Sr3Ti2ZrO9 (space group P4/mmm), at 4 GPa by rigid-ion Morse (force field) -> volume 12.7 Å³ per atom
S2 Y1 Zr1 (space group R-3m, no. 166) by PBE -> volume 19.4 Å³ per atom
ordered HgS0.5Te0.5 (space group P3m1, no. 156) by MACE-MPA-0 (machine-learned potential) -> volume 32.2 Å³ per atom
zinc-blende CdSe (space group F-43m) by PBEsol -> volume 28.2 Å³ per atom [lab value: CdSe (P63mc): volume 28.05 Å³/atom (diffraction)]
BiAsSTe2 (space group R3m) by r²SCAN+rVV10 -> volume 28.6 Å³ per atom
Au3 Rb3 Sb2 (space group R-3m, no. 166) by PBE -> volume 35.2 Å³ per atom [lab value: volume 32.49 Å³/atom (diffraction)]
Al1 Ga3 In2 N6 (space group P31m, no. 157) by PET-OMat-S+D3(BJ) (machine-learned potential) -> volume 12.6 Å³ per atom
ordered GaTe0.5Se0.5 (space group R3m, no. 160), -2% isotropic strain within the (0001) plane by PBE+D3(BJ) -> volume 26.5 Å³ per atom
antiperovskite Cr3GaN by LDA -> volume 10.5 Å³ per atom
Cl9 K3 Mo2 (space group P6_3/mmc, no. 194), +1.2% isotropic strain within the (0001) plane by PBE -> volume 28.6 Å³ per atom [lab value: unstrained Cl9 K3 Mo2 (P63/m): volume 25.91 Å³/atom (diffraction)]
wurtzite HgTe (space group P63mc) by PBEsol -> volume 34.8 Å³ per atom [lab value: HgTe (F-43m): volume 33.50 Å³/atom (diffraction)]
ordered ZnSn0.5Si0.5O3 (space group R3, no. 146) by rigid-ion Morse (force field) -> volume 9.9 Å³ per atom
Ba1 Hg1 (space group Pm-3m, no. 221) by PBE+D3 -> volume 35.7 Å³ per atom
Nb2AlC MAX phase (space group P6_3/mmc, no. 194), -2% isotropic strain within the (11-20) plane by PET-OMat-S (machine-learned potential) -> volume 14.4 Å³ per atom
I1 Mg1 N1 Zn1 (space group R3m, no. 160), 4 GPa by PBE -> volume 16.5 Å³ per atom
cubic BaTiO3 (space group Pm-3m), at 4 GPa by revPBE -> volume 13.0 Å³ per atom [lab value: BaTiO3 (Pm-3m) at ambient pressure: volume 12.87 Å³/atom (diffraction)]
Li2 O1 (space group Pn-3m, no. 224) by PBEsol -> volume 12.0 Å³ per atom [lab value: Li2 O1 (Fm-3m): volume 8.26 Å³/atom (diffraction)]
CaC2-type LaC2 by PBEsol -> volume 16.5 Å³ per atom [lab value: volume 16.95 Å³/atom (diffraction)]
TiTaNb2N4 (space group P3m1) by r2SCAN -> volume 10.6 Å³ per atom
Ag3 Ba2 La1 O6 (space group P4/mmm, no. 123), +3% isotropic strain within the (110) plane by SevenNet-0 (machine-learned potential) -> volume 19.1 Å³ per atom
Cd1 Mg1 O3 Zn1 (space group P3m1, no. 156), +3% uniaxial deformation along [0001] by PET-OMAD-S (machine-learned potential) -> volume 13.3 Å³ per atom
TaNb2WC2 (space group P3m1), P3m1 order with 30% unlike pairs by PET-OMAD-S (machine-learned potential) -> volume 13.4 Å³ per atom
Li2ZrWO6 (space group R3), -4.5% biaxial strain in the (0001) plane by PBE -> volume 10.4 Å³ per atom
Ba2TiSnO6 (space group P4/mmm), -1% biaxial strain in the (110) plane by rigid-ion Morse (force field) -> volume 13.3 Å³ per atom